Simulation summary

Task: estimate the PBEsol result for AuGeAs in R3m (remark: without LO-TO splitting).
Answer: highest Γ-point phonon frequency 327 cm⁻¹

Q: What does evGW@r²SCAN give for Sc2GaAl2N5 in R3m (on the lattice of Sc2InAl2N5)?
A: The computed lowest direct bandgap is 3.284 eV.

Q: What does PBEsol give for Sr2PtAl in R3m (+2% uniaxial strain along [11-20])?
A: The lowest zone-center optical phonon frequency (negative if imaginary) is 70.26 cm⁻¹.

Task: estimate the EAM (force field) result for Mo3Ta2W in Cmm2.
Answer: bulk modulus K 245 GPa

Task: estimate the MACE-MPA-0 (machine-learned potential) result for AlSrN in P4/nmm.
Answer: bulk modulus K 62 GPa

Q: What does PBEsol give for AgNaF2 in R-3m?
A: The ΔHf is -1.80 eV/atom.

Q: What does r2SCAN give for LaK2RbBr6 in R3 ((0001) biaxial strain, ε = +1%)?
A: The out-of-plane strain ε⊥ for the (0001) orientation is -1.399 %.

Task: estimate the r²SCAN+rVV10 result for BaIrNiCu in R3m.
Answer: average DOS within approximately ±0.2 eV of the Fermi level 0.513 states/eV per atom and average band velocity magnitude at EF 3.137 10⁵ m/s

Q: What does vdW-DF-C09 give for RhCdF6 in R-3?
A: The average DOS within approximately ±0.2 eV of the Fermi level is 0.835 states/eV per atom, the spin polarization around the Fermi energy is -94.66 % and the largest local spin magnetic moment μ_spin is 0.635 Bohr magnetons.

Task: estimate the HSE06 result for Mo3Nb2Ti in Cmmm.
Answer: ΔHf -0.06 eV/atom

Q: What does rVV10 give for GeGaSbSe in P3m1?
A: The V/N is 28.1 Å³ per atom.

Q: What does HSE06 give for Cd2Fe3Si in R-3m?
A: The average DOS within approximately ±0.2 eV of the Fermi level is 0.286 states/eV per atom, the spin polarization around the Fermi energy is -42.03 %, the GH is 64.96 GPa, the Hill Young's modulus EH is 160.2 GPa, the second-order elastic constant C11 is 188.3 GPa and the second-order elastic constant C12 is 66.85 GPa.

Q: What does LDA give for PtCo3 in Pm-3m?
A: The bulk modulus K is 260 GPa.

Task: estimate the HSE06 result for TiSi5C6 in P3m1.
Answer: computed lowest direct bandgap 2.314 eV, hole effective mass mh* harmonically averaged over directions 0.727 m_0, GH 104.2 GPa, Hill Young's modulus EH 269.9 GPa, second-order elastic constant C11 470.2 GPa and second-order elastic constant C12 113.9 GPa

Task: estimate the r2SCAN result for TaNb2HfC4 in Pmmm.
Answer: average DOS within approximately ±0.2 eV of the Fermi level 0.335 states/eV per atom

Task: estimate the PBEsol result for Cd3Zn5S8 in P3m1 (remark: doubtful).
Answer: orientationally averaged electronic relative permittivity εr,∞ 6.252, κl,avg (300 K) 7.289 W/(m K), lattice contribution to the thermal conductivity normal to the c axis at room temperature 8.343 W/(m K), κL along the c axis at room temperature 5.179 W/(m K), direction-averaged lattice contribution to the thermal conductivity at room temperature with every element isotopically pure 7.625 W/(m K) and direction-averaged n(0) 2.500

Task: estimate the r2SCAN result for CuSnBi in F-43m.
Answer: V/N 24.3 Å³ per atom

Task: estimate the r2SCAN result for HfZnN2 in I-42d ((001) biaxial strain, ε = +1.6%).
Answer: out-of-plane strain ε⊥ for the (001) orientation -1.978 %

Q: What does r2SCAN give for SrAgSi3 in I4mm?
A: The lowest zone-center optical phonon frequency (negative if imaginary) is 104.0 cm⁻¹.

Task: estimate the PBEsol result for CaBa in P-3m1.
Answer: basal-plane ρe-ph at room temperature 49.11 micro-ohm cm, phonon resistivity ρph parallel to c at room temperature 70.83 micro-ohm cm, λ 0.352 and electronic MFP λe (T = 300 K) 4.680 nm

Q: What does PBEsol give for CuAgHgSnS4 in I-4 (+0.75% biaxial strain in the (001) plane) (remark: without LO-TO splitting)?
A: The highest Γ-point phonon frequency is 326 cm⁻¹.

Q: What does r2SCAN give for Ni2LiSi in Fm-3m (remark: without LO-TO splitting)?
A: The highest Γ-point phonon frequency is 516 cm⁻¹.

Task: estimate the optB88-vdW result for SnPtS2Se in C2/m.
Answer: computed Eg 0.80 eV

Experimentally, unstrained ZnS (sphalerite, F-43m) has a band gap of 3.6 eV (at Γ).
Task: estimate the GW (G0W0 from HSE06) result for sphalerite (ZnS) ((110) biaxial strain, ε = -2%).
Answer: computed Eg 3.90 eV

Experimentally, CuAsSe (Pbcn) has a volume of 21.29 Å³/atom (diffraction).
Task: estimate the OFR2 result for CuAsSe in P-3m1.
Answer: V/N 21.2 Å³ per atom

Q: What does PET-OMAD-S (machine-learned potential) give for Mg2SSe in R-3m (under 10 GPa pressure)?
A: The V/N is 16.8 Å³ per atom.

Q: What does vdW-DF give for NiAu2CuSn2 in Immm (at 4 GPa)?
A: The computed Eg is 0.00 eV.

Task: estimate the HSE06 result for Sn2LaKO6 in Imm2.
Answer: lattice parameter a 5.728 angstrom, b-axis length 8.035 angstrom, c-axis length 5.744 angstrom, calculated density 6.425 g cm⁻³ and average distance from each atom to its closest neighbor 2.138 angstrom

Task: estimate the LDA result for Al3P2As in I-4m2.
Answer: ΔHf -0.59 eV/atom

Q: What does r2SCAN give for Hg4BeTe5 in I-4?
A: The ΔHf is -0.24 eV/atom.

Task: estimate the rVV10 result for Li2TeI6 in R-3.
Answer: ΔHf -0.98 eV/atom

Task: estimate the r2SCAN result for Tl3La3Se2STe3 in Cm.
Answer: V/N 34.8 Å³ per atom